Calculated properties

TPSSh predicts that tetragonal Na₂InGaSe₄ in I-42m, #121 has a theoretical band gap of 1.6 eV.

TPSSh gives tetragonal MgZnO₂ in I4₁/amd, #141 (at 5 gigapascals) a theoretical smallest direct gap of 4.357 eV. In the lab, MgZnO2 (alloy, P63mc) shows a band gap of 4.5 eV (film).

r²SCAN+D3(BJ)-ATM predicts that Hg5SSe4 in I-4 has a theoretical band gap of 0.0 eV.

DFT (LDA) gives hexagonal SrHgSn in P6₃mc, #186 (+2% axial strain in the [0001] direction) a volume of 27 Å³ per atom.

MACE-MPA-0 (machine-learned potential) gives MgPd2Cu in Fm-3m a lowest optical phonon at the zone centre (negative if imaginary) of 125.7 cm⁻¹.

DFT-r2SCAN gives tetragonal Ba₃In₂O₆ in I4/mmm, #139 (uniaxial strain ∥ [110]: +2%, transverse dimensions constant) an energy relative to the unstrained cell of 4.107 meV/atom and a uniaxial stress, positive in tension of 3.715 GPa.

DFT (LDA) predicts that hexagonal Pd₂B in P6₃/mmc, #194 has a formation energy of -0.2 eV per atom.

DFT-HSE06 gives rhombohedral YSc₂AlN₄ in R-3m, #166 (at 6 gigapascals) (remark: without LO-TO splitting) a highest zone-center phonon of 723 cm⁻¹.

DFT-PBEsol gives BaLa2SnO6 in R3 a static dielectric constant of 19.

DFT-PBEsol predicts that L10 VIr (sheared by +5.4% between the [110] and [001] axes) has a lowest optical phonon at the zone centre (negative if imaginary) of 157.4 cm⁻¹.

DFT-PBEsol predicts that orthorhombic HfTaGe in Fmmm, #69 (remark: without LO-TO splitting) has a highest zone-center phonon of 285 cm⁻¹.

DFT-PBEsol predicts that tetragonal BaSr₃Cu₂O₄Se₂ in I4mm, #107 has a longitudinal speed of sound in a polycrystal of 4.640 km/s, a transverse speed of sound in a polycrystal of 2.615 km/s and an elastic Debye temperature of 331.3 K.

DFT-HSE06 predicts that orthorhombic CuAg₂ in Fmmm, #69 (remark: doubtful: the cells may differ in a second way, such as a distortion that only some of them made, so their differences needn't come from the stated change) has a volume of 16 Å³ per atom.

vdW-DF2 gives CdZn3SiO6 in R3m (remark: doubtful: the gap is so narrow that the bands may be inverted) a hole mass (harmonic mean over directions) of 4.287 m_e.

DFT-r2SCAN gives orthorhombic AlB₃P₂As₂ in Cmm2, #35 (remark: without LO-TO splitting) a highest zone-center phonon of 676 cm⁻¹.

DFT-PBEsol predicts that tetragonal Ta₃Mn in P4/mmm, #123 has a volume of 16 Å³ per atom.

DFT-HSE06 predicts that orthorhombic BAl₃P₂As₂ in Pmm2, #25 has a theoretical smallest direct gap of 1.530 eV.

DFT-HSE06 predicts that trigonal strontium metatantalate in P-31m, #162 has a theoretical band gap of 5.5 eV. In experiments on SrTa2O6 (orthorhombic, Pnma), the band gap is 4.4 eV.

PET-OMat-S+D3(BJ) (machine-learned potential) gives orthorhombic CsBeBr₃ in Cmc2₁, #36 (remark: doubtful: it relaxed to a cell whose proportions differ from the given one's by over 8%) a volume of 32 Å³ per atom.

PET-MAD-S 1.6 (machine-learned potential) gives monoclinic Li₂PbBr₄ in C2/m, #12 a shear modulus (Hill average) of 6.96 GPa, a Young's modulus (Hill average) of 18.25 GPa, a Poisson's ratio (Hill average) of 0.311, a longitudinal speed of sound in a polycrystal of 2.455 km/s, a transverse speed of sound in a polycrystal of 1.287 km/s and an elastic Debye temperature of 137.2 K.

DFT-PBEsol gives trigonal SrCaNI in P-3m1, #164 (under biaxial strain of -0.5% in the (0001) plane) (remark: without LO-TO splitting) a highest zone-center phonon of 443 cm⁻¹.

DFT-PBEsol gives hexagonal LiBa₂AgAs₂ in P-6m2, #187 a lowest optical phonon at the zone centre (negative if imaginary) of 63.81 cm⁻¹.

r²SCAN+rVV10 predicts that monoclinic W₂OF₈ in C2/m, #12 has a lowest optical phonon at the zone centre (negative if imaginary) of 28.81 cm⁻¹.

DFT-r2SCAN gives tetragonal CaAl₂Se₄ in I422, #97 an electron effective mass of 0.41 electron masses.